compound & space group & case & experiment & functional & remark & cell volume per atom [A^3/atom] \\
\hline
S$_{2}$SeSn$_{6}$Te$_{3}$ & C2/m & - & - & DFT (PBEsol) & - & 28 \\
CNbTa & Cm & - & - & DFT (PBEsol) & - & 14 \\
zinc-blende GaN & F$\bar{4}$3m & at a pressure of 3 GPa & GaN (P63mc) at ambient pressure: volume = 11.52 Å³/atom (diffraction) & Tersoff (force field) & - & 11 \\
Ba$_{2}$CdGa$_{2}$O$_{6}$ & C2/m & - & - & DFT (PBEsol) & - & 16 \\
Ba2CaZnC4O12 & Pm & - & - & DFT (PBEsol) & - & 12 \\
inverse spinel Cd2SnO4 & Imma & - & Cd2SnO4 (Pbam): volume = 12.51 Å³/atom (diffraction) & DFT (PBEsol) & - & 14 \\
B2 YZn & - & at a pressure of 1 GPa & YZn (Pm-3m) at ambient pressure: volume = 22.90 Å³/atom (diffraction) & r2SCAN meta-GGA & - & 22 \\
C$_{6}$HfTa$_{2}$W$_{3}$ & P4/mmm & - & - & r2SCAN meta-GGA & - & 11 \\
BeMgS$_{4}$Zn$_{2}$ & P$\bar{4}$2m & (100) in-plane biaxial strain of -0.5% & - & AM05 & - & 19 \\
CuPS & Pmn2$_{1}$ & - & - & DFT (PBEsol) & - & 16 \\
As$_{4}$CuZr$_{2}$ & P$\bar{4}$m2 & - & - & MACE-MPA-0 (machine-learned potential) & - & 18 \\
Lu4NO3 & Pm-3m & - & - & optB86b-vdW & - & 13 \\
RuSi$_{2}$Zr$_{2}$ & Immm & ε_[001] = +1%, uniaxial & - & r2SCAN+SOC & - & 17 \\
fluorite-type CoSi$_{2}$ & Fm$\bar{3}$m & (111) in-plane biaxial strain of +1% & unstrained CoSi2 (Fm-3m): volume = 12.87 Å³/atom (diffraction) & GFN1-xTB (tight binding) & - & 14 \\
AlCu$_{2}$W & P4mm & - & - & DFT (PBEsol) & - & 13 \\
Bi$_{2}$Cs$_{2}$Ga$_{2}$O & C2/m & - & - & SCAN+rVV10 & - & 31 \\
BN$_{2}$Sb & P$\bar{4}$m2 & - & - & DFT-LDA & doubtful: it relaxed to a cell whose proportions differ from the given one's by over 8% & 11 \\
CN$_{2}$Rb$_{2}$ & C2/m & - & - & PET-MAD-S 1.6 (machine-learned potential) & - & 21 \\
C$_{2}$CuNa & P4/mmm & - & - & r2SCAN meta-GGA & - & 17 \\
AsCdPd$_{5}$ & P4/mmm & - & - & DFT (PBEsol) & - & 16 \\
AlMn$_{4}$Zn & Cmmm & - & - & DFT (PBEsol) & - & 11 \\
Pb3CdSeTe3 & Amm2 & - & - & GFN1-xTB (tight binding) & doubtful: it relaxed to a cell whose proportions differ from the given one's by over 8% & 29 \\
Zn6S5O & Pm & - & - & r2SCAN meta-GGA & - & 18 \\
Fe2AlSi2 & P-3m1 & - & - & HISS & - & 12 \\